crystal & space group & case & theory & remark & result & experiment \\
\hline
Au$_{2}$HgIn & P$\bar{6}$m2 & at 0.5 GPa & LDA & - & lattice parameter a 4.294 angstrom; lattice parameter c 16.07 angstrom; theoretical density 13.77 g/cm^3; average nearest-neighbour interatomic distance 2.746 angstrom; mean In-site bond distance (CN = 6) 2.816 angstrom & - \\
TaP (tantalum monophosphide) & I4$_{1}$md & -4.5% uniaxial strain along [100], other dimensions held & PBEsol & without LO-TO splitting & top zone-centre optical mode 430 cm^-1 & unstrained TaP (I41md): highest zone-centre phonon 411 cm⁻¹ (single crystal, Raman at room temperature) \\
Mn$_{2}$PAs & Pmn2$_{1}$ & +3% biaxial strain in the (001) plane, other dimensions held & PBEsol & doubtful & elastic strain energy 24.35 meV/atom & - \\
K$_{2}$PdCl$_{4}$ (potassium palladium(II) chloride) & P4/mmm & - & r2SCAN & - & volume 29.1 Å3/atom & volume 28.77 Å³/atom (diffraction) \\